When C6H2F4 (P21/c) at ambient pressure is measured, the volume is 11.81 Å³/atom (173 K, diffraction). C6H2F4 [#14] (at 4 GPa) was studied in PET-OMat-S+D3(BJ) (machine-learned potential), where its mean atomic volume equals 9.4 Å³/atom.
2H-GeC (-0.75% biaxial strain in the (0001) plane) was studied in GFN1-xTB (tight binding), where its mean atomic volume equals 12.3 Å³/atom.
Within rev-vdW-DF2, Se4 Te1 Zr1 [#12] is found to have a mean atomic volume of 26.6 Å³/atom.
Within BEEF-vdW, Mn1 Mo1 [#129] (remark: not the ground state) is found to have a mean atomic volume of 13.8 Å³/atom.
Al1 Cu2 Ga1 Rh2 Ru2 [#99] was studied in GGA-PBEsol, where its mean atomic volume equals 12.9 Å³/atom.
Ti3Te4 [C2/m] was studied in LDA, where its mean atomic volume equals 22.6 Å³/atom.
In4Al3Sb7 [R3m] (R3m order with 43% unlike pairs) was studied in r²SCAN, where its mean atomic volume equals 32.7 Å³/atom.
Within PET-OMAD-S (machine-learned potential), Mo2 O8 Ta1 W1 [#10] is found to have a mean atomic volume of 11.1 Å³/atom.
Within PET-OMat-S (machine-learned potential), Cl3 Fe1 Rb1 [#221] (-1.5% uniaxial strain along [001]) is found to have a mean atomic volume of 24.9 Å³/atom.
Within r²SCAN, Sc4PdAg3 [P4/mmm] is found to have a mean atomic volume of 19.4 Å³/atom.
Ir4 Si1 Zn3 [#139] was studied in PET-MAD-S 1.6 (machine-learned potential), where its mean atomic volume equals 13.3 Å³/atom.
Fe1 Pd8 Pt3 [#10] was studied in PET-OMat-S (machine-learned potential), where its mean atomic volume equals 15.1 Å³/atom.
Experimentally, Bi2 Te3 (R-3m) has a volume of 33.87 Å³/atom (diffraction). Bi2 Te3 [#12] was studied in GFN1-xTB (tight binding), where its mean atomic volume equals 27.6 Å³/atom.
Al1 As2 Ga2 P1 [#156] was studied in GGA-PBEsol, where its mean atomic volume equals 21.9 Å³/atom.
Within OFR2, Zr2S [P63/mmc] (at 5 GPa) is found to have a mean atomic volume of 19.3 Å³/atom.
Within HSE, Zr3Ta3In2 [I4mm] is found to have a mean atomic volume of 20.6 Å³/atom.